HSE06+D3 gives rhombohedral As1 Hg3 I1 O4 (space group R3) a calculated energy band gap of 2.6 eV.
PBEsol gives hexagonal Fe1 Te2 Y6 (space group P6̄2m) a D_calc of 6.11 g/cm³ and a DOS at the Fermi level of 0.94 per eV per atom.
r2SCAN+U gives monoclinic Ag1 F4 Ni1 (space group P2/m) a volume per atom of 13 Å³/atom.
Experiment gives LaBiOS2 (P4/nmm) a band gap of 1.1 eV (layered BiS2-type, ceramic, 300 K, ultraviolet photoemission). HSE06 gives tetragonal LaBiOS₂ a calculated energy band gap of 1.2 eV.
Experimentally, Si2ON2 (Cmc21) has a density of 2.84 g/cm³ (sinoite, calculated density). r²SCAN predicts that sinoite (Si₂ON₂) has a D_calc of 2.79 g/cm³ and a cohesive energy per atom of 6.15 eV per atom.
PBE gives rhombohedral Cr1 I4 K1 (space group R3̄) a largest atomic magnetic moment of 3.10 μ_B, a μ_0M_s of 0.15 T, an abs((N_↑ − N_↓)/(N_↑ + N_↓)) at EF of 99 % and an energy change from FM to the most stable non-FM ordering of 27 meV per magnetic atom.
PBE gives Ti₂ZnN MAX phase a calculated energy band gap of 0.0 eV.
HSE06 predicts that CsLiSO4 (space group F-43m) has a calculated minimum direct band gap of 7.07 eV.
r²SCAN predicts that monoclinic Li4 O4 Pt1 (space group C2/m) has a calculated energy band gap of 2.2 eV.
HSE06 gives tetragonal Br2 Cs1 Ge1 I1 (space group P4/mmm) a calculated minimum direct band gap of 0.68 eV.
r2SCAN+U predicts that RbV3O6 (space group C2/m) has a calculated minimum direct band gap of 0.51 eV.
r²SCAN gives CoNiB (space group P4/mbm) a largest atomic magnetic moment of 1.51 μ_B and an abs((N_↑ − N_↓)/(N_↑ + N_↓)) at EF of 47 %.
r²SCAN predicts that CuMn(PO4)2 (space group P-1) has an E_form of -2.0 eV per atom.
r²SCAN gives tetragonal Br1 Cl1 O2 Y2 (space group P4mm) a D_calc of 4.61 g/cm³, an energy above the convex hull of competing phases of 17 meV per atom and a cohesive energy per atom of 6.08 eV per atom.
r²SCAN predicts that monoclinic Be1 Cu1 Os4 Zr3 (space group C2/m) has a volume per atom of 16 Å³/atom.
r²SCAN predicts that GdLuO3 (space group Pnma) has a magnetization M of 0.0 μB per atom.
When Al1 Li1 O2 (P41212) is measured, the formation enthalpy is -1190 kJ/mol (298 K, Kubaschewski's thermochemical tables). r²SCAN gives tetragonal Al1 Li1 O2 (space group P4/nmm) an E_form of -2.6 eV per atom.
r²SCAN predicts that hexagonal Ni3 Y1 Zn2 (space group P6/mmm) (no spin) has a D_calc of 7.62 g/cm³, a cohesive energy per atom of 3.87 eV per atom and a DOS at the Fermi level of 0.511 per eV per atom.
PBE gives tetragonal Ca1 Cu2 O4 (space group I4₁/a) a volume per atom of 11 Å³/atom.
HSE06 predicts that tetragonal As1 Ca1 Sr1 (space group I4/mmm) has a calculated minimum direct band gap of 0.65 eV.
r²SCAN gives tetragonal Mg1 Si2 W1 (space group P4/mmm) a D_calc of 7.10 g/cm³, an energy above the convex hull of competing phases of 337 meV per atom, a cohesive energy per atom of 4.67 eV per atom and a DOS at the Fermi level of 0.58 per eV per atom.
r²SCAN gives Th5B2C2 (space group P2/m) a volume per atom of 21 Å³/atom.
HSEsol predicts that tetragonal Cd1 Ga2 Te4 (space group I4̄2m) has a calculated energy band gap of 1.2 eV.
r2SCAN+rVV10 predicts that rhombohedral Bi1 I3 O3 Sr3 (space group R3̄) has an E_form of -2.0 eV per atom.